First-principles data

Q: What does DFT-r2SCAN give for MgZnPI in Pmm2?
A: The D_calc is 3.683 g/cc, the ⟨dNN⟩ is 2.477 Å, the a-axis lattice constant is 4.129 Å, the b is 4.319 Å, the c is 6.258 Å and the avg. NN distance at the Zn site (2 neighbors) is 2.280 Å.

Task: estimate the DFT-PBEsol result for BaAl2TiO6 in I-42m.
Answer: heat of formation -2.8 eV per atom

Q: What does mTASK give for CaSn2Te3 in P-3m1?
A: The median energy of optical excitations is 3.326 eV.

Q: What does DFT-r2SCAN give for Mg3InN3 in P63/mmc (remark: without LO-TO splitting)?
A: The maximum zone-center phonon frequency (no LO-TO splitting) is 718 cm-1.

Q: What does vdW-DF-cx+SOC give for HgMnH6 in C2/m?
A: The magnetic moment is 0.4 Bohr magnetons per atom.

Q: What does r²SCAN+rVV10 give for PbSi4C7 in Amm2?
A: The heat of formation is 1.1 eV per atom.

Task: estimate the HSE06+D3 result for C14H8Se2 in P21/c.
Answer: theoretical electronic band gap 3.2 eV

Q: What does PET-OMAD-S (machine-learned potential) give for Zr3GaN in Cmcm?
A: The heat of formation is -1.2 eV per atom.

Q: What does HLE17 give for HgCdZnSe3 in Imm2?
A: The harmonic average of the effective mass of holes over crystal directions is 0.276 m_e.

Task: estimate the HSE06+D3(BJ) result for 1T-titanium ditelluride in P-3m1 (under biaxial strain of -3% in the (11-20) plane, other dimensions fixed).
Answer: theoretical electronic band gap 0.0 eV
Measurements on unstrained TiTe2 (P-3m1) find a band gap of 0 eV (metallic, no gap).

Q: What does HLE17 give for AlAgF6 in R-3 (-3% uniaxial strain along [0001])?
A: The theoretical electronic band gap is 0.0 eV.

Q: What does optB88-vdW give for TiTa2Al2 in P4/mbm (at the lattice parameters of TiMo2Al2)?
A: The theoretical electronic band gap is 0.0 eV.